Computed values

* hauerite (manganese disulfide): vdW-DF-cx volume 13.6 Å³/atom; vs expt.: volume = 18.76 Å³/atom (diffraction)